First-principles data

At the PBE0@PBE level, Y2O2Se [P-3m1] shows a calculated minimum vertical band gap of 4.082 eV.
At the revPBE level, NiFe5CoMn [P4/mmm] shows a N(E) within ~0.4 eV of EF of 1.122 states/eV per atom, a degree of spin polarisation around EF of -8.66 % and a largest atomic spin magnetic moment of 2.626 μB.
According to DFT (LDA), the ZrHfC2(10-10) surface [R-3m] (5.7 Å thick) has a calculated energy gap of 0.00 eV.
According to rVV10, a neutral Ge self-interstitial in SnGe7SSe7 [Pm] (32-site supercell) has a calculated energy gap between occupied and unoccupied states of 0.000 eV.
According to DFT-PBE, manganese diboride [P6/mmm] (remark: not the ground state) has a unit cell dimension a of 2.985 Å, a unit cell dimension c of 2.935 Å, a crystal density of 5.614 g/cm^3, a mean nearest-neighbour (NN) spacing of 1.903 Å and an average distance from Mn to its 12 nearest neighbors of 2.263 Å. When MnB2 (P6/mmm) is measured, a = 3.007, c = 3.037 Å (AlB2 type) and the density is 5.3 g/cm³.
According to PBE0@PBE, the SnPbSe2(100) surface [P4/nmm] (6.5 Å thick) has an ionisation energy of 5.09 eV.
At the DFT-PBEsol level, rock salt barium sulphide [Fm-3m] shows a unit cell dimension a of 6.331 Å, a crystal density of 4.433 g/cm^3, a mean nearest-neighbour (NN) spacing of 3.166 Å and an average distance from S to its 6 nearest neighbors of 3.166 Å. In the lab, BaS (Fm-3m) shows a = 6.363 Å (cubic) and a density of 4.36 g/cm³.
At the DFT-PBE level, the NiMo(110) surface [P4/mmm] (9.2 Å thick) shows a N(E) within ~0.2 eV of EF of 1.018 states/eV per atom.
At the DFT-PBEsol level, the cadmium silicon arsenide(11-20) surface [R3m] (6.1 Å thick) shows a vacuum work function of 5.10 eV.
At the DFT-PBE level, Si on the Sb site in A15 Ta3Sb (substituted fraction x = 1/8) shows a unit cell dimension a of 5.280 Å, an average bond length at the dopant site (12 nearest neighbors) of 2.885 Å and a volume change per atom of -1.119 %.
According to DFT (LDA), NbVN2 [P3m1] has a volume of 11.5 Å^3/atom.
According to DFT-r2SCAN, the C40 vanadium disilicide(0001) surface (8.4 Å thick) (remark: doubtful) has a vacuum work function of 4.07 eV. Experimentally, VSi2 (P6222) has a work function of 3.2 eV (298 K).
At the rev-vdW-DF2 level, the orthorhombic dicalcium stannide(001) surface (14.4 Å thick) shows a vacuum work function of 3.35 eV.
At the PET-OMAD-S (machine-learned potential) level, the AlGa2PAs2(010) surface [Imm2] (17.8 Å thick) shows a surface energy of 0.64 J/m².
According to DFT-PBE, rock salt tantalum monocarbide has a volume of 11.2 Å^3/atom. When TaC (Fm-3m) is measured, the volume is 11.04 Å³/atom (diffraction).
At the r²SCAN+rVV10 level, GeSb2Se4 [R3m] shows a harmonic mean of the directional hole effective masses of 0.150 m_0.